Calculated properties

At the DFT-PBE level, nickel arsenide (NiAs2) [Fm-3m] (uniaxial strain ε = +1.5% along [110]) (remark: without LO-TO splitting) shows a highest phonon wavenumber at q = 0 (without LO–TO splitting) of 174 cm^-1.
At the GFN1-xTB (tight binding) level, Ga2PAs [P3m1] (remark: without LO-TO splitting) shows a highest phonon wavenumber at q = 0 (without LO–TO splitting) of 301 cm^-1.
According to DFT (r2SCAN), Sn3In2O6 [I4/mmm] (remark: without LO-TO splitting) has a highest phonon wavenumber at q = 0 (without LO–TO splitting) of 601 cm^-1.
According to DFT-PBE, cesium bismuth niobium iodide (Cs4BiNbI12) [R-3m] (remark: without LO-TO splitting) has a highest phonon wavenumber at q = 0 (without LO–TO splitting) of 188 cm^-1.
At the PBE+D3 level, gallium antimonide (GaSb) [P63mc] (lattice parameters set to InSb values) (remark: doubtful: the pseudopotential, basis or grid may have caused an error; without LO-TO splitting) shows a highest phonon wavenumber at q = 0 (without LO–TO splitting) of 211 cm^-1. In experiments on GaSb (F-43m), the highest zone-centre phonon is 226 cm⁻¹ (by Raman scattering, on a bulk sample).
At the GFN1-xTB (tight binding) level, Si-I (remark: without LO-TO splitting) shows a highest phonon wavenumber at q = 0 (without LO–TO splitting) of 440 cm^-1. Experiment gives it a highest zone-centre phonon of 520 cm⁻¹ (diamond cubic, single crystal, micro-Raman).
At the DFT-PBEsol level, the Ti-Ta-Al compound TiTaAl2 [Cmmm] (remark: without LO-TO splitting) shows a highest phonon wavenumber at q = 0 (without LO–TO splitting) of 337 cm^-1.
At the GFN1-xTB (tight binding) level, Ge3Si [P3m1] (uniaxial strain ε = -1% along [0001]) (remark: without LO-TO splitting) shows a highest phonon wavenumber at q = 0 (without LO–TO splitting) of 325 cm^-1.